Within PBEsol, ordered Cd0.5Zn0.5S (space group P63mc) (biaxially strained by -2% in the (10-10) plane) (remark: without LO-TO splitting) is found to have a highest optical phonon frequency at Γ of 347 1/cm.
Within GLLB-SC, cubic CsPbBr3 (space group Pm-3m) is found to have a hole eff. mass (directional harmonic avg.) of 0.179 m0. Experiment gives CsPbBr3 (Pnma) a hole mass of 0.26 m_e (angle-resolved photoelectron spectroscopy).
Within PBE, Ba3ZrTi2O9 (space group Cmmm) (+3% axial strain in the [100] direction) is found to have an a-axis length of 5.947 angstrom, a b lattice parameter of 17.22 angstrom, a c of 4.082 angstrom, a theoretical density of 5.901 g cm⁻³, an average nearest-neighbor distance of 2.177 angstrom and a minimum first-shell distance around O of 1.991 angstrom.
Within SevenNet-l3i5 (machine-learned potential), ZrMoSi2 (space group Pmm2) (remark: doubtful: it relaxed to a cell whose proportions differ from the given one's by over 8%; without LO-TO splitting) is found to have a highest optical phonon frequency at Γ of 378 1/cm.